Computed values

Calculations on B1 YSb with r2SCAN meta-GGA yield a cell volume per atom of 30 Å3/atom. As measured, it has a volume of 29.28 Å³/atom (diffraction).
Calculations on InPt₂U₂ in P4/mbm with r2SCAN meta-GGA yield a total magnetic moment per atom of 0.0 μ_B/atom.
Calculations on Cu₂LaO₄ in I4₁/a with GGA-PBE yield a computed band gap Eg of 0.0 eV.
Calculations on NbLi₃S₄ in I-43m with HSEsol yield a computed minimum direct energy gap of 2.23 eV, a density ρ of 3.04 g/cm3 and a formation energy ΔEcp relative to the most competing phases of 17 meV atom⁻¹. Experimentally, NbLi3S4 (rock salt) has a density of 2.92 g/cm³ (powder, mechanochemically prepared, may contain amorphous phase, gas pycnometry).
Calculations on AgLaAs₂ in Imm2 with r2SCAN+rVV10 yield a cell volume per atom of 23 Å3/atom.
With r2SCAN+rVV10, we obtain for Ca2BeN2 in I4/mmm a computed band gap Eg of 1.4 eV.
Calculations on LiTiIrPd in F-43m with r2SCAN meta-GGA yield a cell volume per atom of 14 Å3/atom.
Calculations on TaThN₃ in Pnma with r2SCAN meta-GGA yield a cell volume per atom of 13 Å3/atom.
With r2SCAN+U, we obtain for Mn2TiO6 in P42/mnm a maximum magnetic moment on an individual atom of 2.53 Bohr magnetons, a magnetization of 0.00 T and an energy advantage of parallel spin alignment over the best alternative arrangement of -14 meV per magnetic atom.
With r2SCAN+U, we obtain for Fe₃Zn₂O₆ in C2/m an E_form of -1.6 eV atom⁻¹.
Calculations on CuMnSrP₂ in P3m1 with r2SCAN meta-GGA yield a maximum magnetic moment on an individual atom of 3.61 Bohr magnetons, a magnetization of 0.00 T, an absolute value of the spin polarization at EF of 0.0 % and an energy advantage of parallel spin alignment over the best alternative arrangement of -15 meV per magnetic atom.
With r2SCAN meta-GGA, we obtain for AlBe₄Sc in F-43m an E_form of 0.0 eV atom⁻¹.
Calculations on TiCu₂F₇ in P2₁ with r2SCAN+U yield an E_form of -2.6 eV atom⁻¹.
Calculations on cubic vacancy-ordered double perovskite SnRb₂I₆ with GGA-PBE yield a total magnetic moment per atom of 0.0 μ_B/atom.
With r2SCAN meta-GGA, we obtain for CoSc₂Ge₂ in C2/m a maximum magnetic moment on an individual atom of 0.97 Bohr magnetons, a magnetization of 0.00 T, an absolute value of the spin polarization at EF of 0.0 % and an energy advantage of parallel spin alignment over the best alternative arrangement of -6.5 meV per magnetic atom.
With r2SCAN+U, we obtain for CrO in C2 a maximum magnetic moment on an individual atom of 3.02 Bohr magnetons, a magnetization of 0.00 T and an energy advantage of parallel spin alignment over the best alternative arrangement of -162 meV per magnetic atom.